Computed values

Within r2SCAN+rVV10, Na2HgPb [Cmcm] is found to have a volume of 27.9 Å³ per atom.

Within r2SCAN+rVV10, NiIn31Sn16Se16 [P2] is found to have a volume of 32.0 Å³ per atom.

Within DFT-r2SCAN, Ni5(PO4)4 [P-1] is found to have a volume of 11.3 Å³ per atom.

Cu3TaSe2S2 [Cmm2] was studied in DFT-HSE06, where its volume equals 22.7 Å³ per atom.

Within DFT-r2SCAN, Ce3Zn4Si4 [Immm] is found to have a volume of 19.8 Å³ per atom.

Mg7Cd16ZnSe16S8 [Pm] was studied in HSEsol, where its volume equals 25.8 Å³ per atom.

Within DFT-r2SCAN, Tm2AlSi2 [Immm] is found to have a volume of 19.4 Å³ per atom. In the lab, Tm2AlSi2 (Immm) shows a volume of 19.32 Å³/atom (diffraction).

Within vdW-DF-cx, YFeSi [P4/nmm] is found to have a volume of 17.2 Å³ per atom.

AgCd2InSe2S2 [Cm] was studied in r2SCAN+rVV10, where its volume equals 26.3 Å³ per atom.

Within DFT-r2SCAN, MgSiAsP [I2_12_12_1] is found to have a volume of 22.0 Å³ per atom.

Zn8ScO5(BO3)2(OH)3 [C2] (nonmagnetic calculation) was studied in r2SCANh, where its volume equals 12.4 Å³ per atom.

Within DFT-HSE06, Ga2VO4 [Imma] is found to have a volume of 10.4 Å³ per atom.

PrPd3O4 [Pm-3n] was studied in DFT-r2SCAN, where its volume equals 12.8 Å³ per atom.

Within DFT-r2SCAN, L12 Mn3Sb [Pm-3m] is found to have a volume of 16.3 Å³ per atom.

CaCuIn3 [Pnma] was studied in r2SCAN+rVV10, where its volume equals 22.6 Å³ per atom.

TmAgW2O8 [P2/c] was studied in DFT-r2SCAN, where its volume equals 12.5 Å³ per atom.